First-principles data

As measured, Ba2BiNbO6 (double perovskite, R-3) has a band gap of 2.8 eV (film, 300 K, UV-vis-NIR absorption). When Ba$_{2}$BiNbO$_{6}$ (C2/c, #15) is calculated with DFT (r2SCAN), the calculated widest gap near the Fermi level is 2.543 eV and the calculated gap between filled and empty levels is 2.543 eV.

When a neutral Hf-on-Te antisite defect in Hf$_{3}$Te (P1, #1) (32-atom supercell, Hf-rich conditions) is calculated with PET-OMat-S (machine-learned potential), the formation energy is 0.64 eV.

When a (010)-oriented Pb$_{4}$SSe$_{4}$Sn surface (C2/m, #12) (6.4 Å slab) is calculated with HISS, the calculated band gap is 0.00 eV.

When the (100) surface of HfNbAu (P4/nmm) (6.8 Å film) is calculated with DFT (PBEsol), the work function is 3.84 eV.

When a (100)-oriented K$_{2}$PdS$_{2}$ surface (Immm, #71) (7.2 Å slab) is calculated with DFT-LDA, the ionization energy is 3.35 eV.

When SSe$_{15}$Ta$_{4}$Zr$_{4}$ (P3m1, #156) is calculated with HISS, the density of states within about 0.4 eV of the Fermi level is 0.286 states/eV per atom.

When substitutional vanadium on the Al site in Al$_{2}$Ru (I4/mmm, #139) (on 1 of 18 sublattice sites) is calculated with BEEF-vdW, the substitution energy is 1.43 eV.

In experiments on WO3 (P21/c), the formation enthalpy is -201.45 kcal/mol, or -2.1839 eV/atom (298 K, yellow form). When WO$_{3}$ (tungsten trioxide) (Pbcn, #60) is calculated with DFT (r2SCAN), the formation energy is -2.31 eV/atom.

When a neutral Ag vacancy in Ag$_{2}$BBaSe$_{4}$ (I$\bar{4}$2m, #121) (simulation box of 32 atoms) is calculated with DFT (PBEsol), the density of states within about 0.4 eV of the Fermi level is 0.360 states/eV per atom.

We ran r2SCAN+D3(BJ) on LiLuS2 (I41/amd) and found that its hole mass (harmonic mean over directions) is 0.550 m_e.

We ran DFT (r2SCAN) on Ni substituting for Rh (site 2 of 5) in MoFeRh14 (P4/mmm) (1 in 28) and found that its lattice constant a is 5.375 Å, its lattice constant c is 7.573 Å, its mean distance from the doped site to its 12 nearest neighbours is 2.681 Å and its change in volume per atom is -0.618 %.

We ran DFT (r2SCAN) on Co$_{4}$Hf$_{4}$In$_{3}$Ir$_{4}$Zn (P$\bar{4}$3m, #215) (remark: doubtful: it includes the strain energy of another functional's geometry) and found that its formation energy is -0.58 eV/atom.